Within DFT (r2SCAN), InGaS2 (P-6m2) is found to have a hole mass (harmonic mean over directions) of 0.410 m_e. WSeTe (Pm) (-1% biaxial strain in the (001) plane) was studied in PBE+D3(BJ), where its volume equals 22.7 Å³/atom. WC-type MoN (P-6m2) (-2% uniaxial strain along [1-100]) was studied in DFT-PBEsol, where its lowest optical phonon at the zone centre (negative if imaginary) equals 502.4 cm⁻¹. InLiTl2Cl6 (P-3m1) (P = 2 GPa) was studied in DFT-PBE, where its volume equals 25.2 Å³/atom. Ge4SnSeTe4 (R3m) was studied in DFT-PBEsol, where its formation energy equals -0.16 eV/atom. MoV3O8 (Cm) (at 9 GPa) was studied in DFT (r2SCAN), where its lattice constant a equals 12.19 Å, its lattice constant b equals 3.663 Å, its lattice constant c equals 6.282 Å, its density equals 4.769 g/cm³, its mean distance to the nearest neighbour equals 1.793 Å and its shortest distance from Mo to its first shell of neighbours equals 1.902 Å. LaOBiTe2 (P4/nmm) was studied in SevenNet-l3i5+D3(BJ) (machine-learned potential) (remark: without LO-TO splitting), where its highest zone-center phonon equals 420 cm-1. B1 hafnium monocarbide was studied in SevenNet-l3i5 (machine-learned potential), where its longitudinal speed of sound in a polycrystal equals 6.130 km/s, its transverse speed of sound in a polycrystal equals 3.712 km/s and its elastic Debye temperature equals 525.2 K. Measurements on HfC (Fm-3m) find a Debye temperature of 549 K (calorimetric, per gram-atom of alloy, low-temperature heat capacity). Ti2CaBaO6 (P4/mmm) (+1.6% strain applied along the [110] axis) was studied in DFT-PBE, where its energy relative to the unstrained cell equals 2.444 meV/atom and its uniaxial stress, positive in tension equals 4.164 GPa. Within DFT (r2SCAN), Al2GaInN4 (Cm) is found to have a computed band gap of 2.19 eV. Within DFT-PBE, cubic perovskite BZO (P4mm starting geometry) is found to have a density of 6.042 g/cm³, a mean distance to the nearest neighbour of 2.293 Å, a lattice constant a of 4.236 Å and a shortest distance from Zr to another atom of 2.118 Å. In experiments on it, the density is 6.23 g/cm³ (cubic perovskite, theoretical density) and a = 4.191 Å (cubic). ordered Hg0.5Cd0.5Se (P3m1) (P = 1 GPa) was studied in PBE0, where its computed band gap equals 1.22 eV. Within DFT-PBE, YScO3 (yttrium orthoscandate) (P63/mmc) is found to have a lattice constant a of 3.582 Å, a lattice constant c of 12.39 Å, a density of 4.388 g/cm³ and a mean distance to the nearest neighbour of 2.119 Å. Experimentally, YScO3 (perovskite, Pnma) has a density of 4.931 g/cm³ (from unit-cell volume). Within PBE0, W2ZnCdO8 (P2) (biaxially strained by +1.6% in the (100) plane) is found to have a computed smallest direct gap of 5.000 eV. Within HSE06@PBE, ordered Hg0.5Zn0.5S (P63mc) (+2.4% strain applied along the [11-20] axis) is found to have a computed smallest direct gap of 1.323 eV. CoAuSi2As2 (R3m) was studied in DFT-PBE (remark: doubtful: it includes the strain energy of another functional's geometry), where its formation energy equals 0.07 eV/atom. Within MS2, Mg2SiO4 (dimagnesium silicate) (Fd-3m) is found to have a volume of 9.3 Å³/atom. Experiment gives it a volume of 9.36 Å³/atom (diffraction). Within r²SCAN+rVV10, SnSiGe8C2 (Cm) (biaxially strained by +0.8% in the (010) plane) is found to have a density of states within about 0.4 eV of the Fermi level of 0.081 states/eV per atom. Within PBE+D3(BJ), TaTiS2Se2 (P3m1) is found to have a formation energy of -1.07 eV/atom. Within WC, ZnAl (R-3m) (+1% biaxial strain in the (0001) plane) is found to have a density of states within about 0.2 eV of the Fermi level of 0.316 states/eV per atom and a mean Fermi velocity of 14.28 10⁵ m/s. M'-yttrium orthotantalate (P2/c) (biaxially strained by +1.6% in the (001) plane) was studied in DFT-PBE, where its energy relative to the unstrained cell equals 3.902 meV/atom and its mean in-plane stress, positive in tension equals 3.227 GPa. PbSi3C2Ge2 (P3m1) was studied in DFT-PBEsol, where its volume equals 16.0 Å³/atom. VW2N3 (P-6) was studied in optB88-vdW, where its computed band gap equals 0.00 eV. Within DFT-PBEsol, Ni5Pd4Fe2Mn (Pmmm) is found to have a density of 9.979 g/cm³, a mean distance to the nearest neighbour of 2.535 Å, a lattice constant a of 3.644 Å, a lattice constant b of 3.669 Å, a lattice constant c of 11.03 Å and a mean distance from the Pd site to its 12 nearest neighbours of 2.607 Å.